Simulation summary

Crystal	Symmetry	Case	observed	Theory	Computed VBM–CBM gap [eV]
BaSr2ZnSi2O8	P-3m1	-1.5% biaxial strain in the (11-20) plane	-	HSE06 hybrid DFT	6.47
Lu<sub>3</sub>Zr<sub>2</sub>N<sub>4</sub>	P-3m1	in the Y<sub>3</sub>Zr<sub>2</sub>N<sub>4</sub> lattice	-	HSE06 hybrid DFT	0.00
TiFeB2	Amm2	-	-	SCAN	0.00
MgInAlO<sub>4</sub>	R3m	[0001] axis strained uniaxially by +2%	-	r²SCAN50	7.63
TiNiGe	Pnma	[010] axis strained by +2%, remaining dimensions unchanged	-	DFT (PBEsol)	0.00
BaSn<sub>3</sub>Te<sub>4</sub>	Pm-3m	-	-	HSE06 hybrid DFT	0.61
Sr<sub>2</sub>HgP<sub>2</sub>	I4/mmm	-	-	HSE06 hybrid DFT	0.96
BSi<sub>2</sub>As	I-42d	-1.5% (001) biaxial strain	-	DFT (PBEsol)	0.00
K<sub>2</sub>PbGeBr<sub>6</sub>	R3	external pressure of 1.5 GPa	-	DD-RSH-CAM	2.93
wurtzite zinc telluride	-	+1.12% shear, axes [0001] and [1-100]	ZnTe (P63mc): band gap = 2.3 eV (nanostructure, micro-photoluminescence of single nanowires at room temperature)	DFT (PBEsol)	1.26
ordered ScSe<sub>0.5</sub>Te<sub>0.5</sub>	C2/m	-	-	HSE06 hybrid DFT	0.00
TiZrCrMo3	R3m	-	-	HISS	0.00
HfScB<sub>4</sub>	P6/mmm	superlattice, 1/1 stacking	-	HSE06 hybrid DFT	0.00
GeSn2C3	P3m1	-	-	DFT (PBEsol)	1.18
W<sub>3</sub>SnSe<sub>4</sub>Te<sub>4</sub>	Pmm2	-	-	HSE06 hybrid DFT	0.00
Sr<sub>2</sub>BiSb<sub>2</sub>	Immm	-	-	TM	0.00